We ran r²SCAN on cristobalite-type boron phosphate (I-4) ((001) plane strained biaxially by +2.25%, remaining dimensions unchanged) (remark: without LO-TO splitting) and found that its maximum zone-center phonon frequency (no LO-TO splitting) is 1135 cm⁻¹.

When cubic boron phosphide (-1.2% isotropic strain within the (110) plane) is calculated with PBEsol (remark: without LO-TO splitting), the maximum zone-center phonon frequency (no LO-TO splitting) is 834 cm⁻¹. In the lab, unstrained BP (zinc blende, F-43m) shows a highest zone-centre phonon of 794 cm⁻¹ (300 K, Raman scattering).

We ran SevenNet-0 (machine-learned potential) on orthorhombic NaZnHCl2 (Pmmm) (remark: without LO-TO splitting) and found that its maximum zone-center phonon frequency (no LO-TO splitting) is 1797 cm⁻¹.

When In4S3Se3 (P2/m) is calculated with PBE+D3(BJ) (remark: without LO-TO splitting), the maximum zone-center phonon frequency (no LO-TO splitting) is 274 cm⁻¹.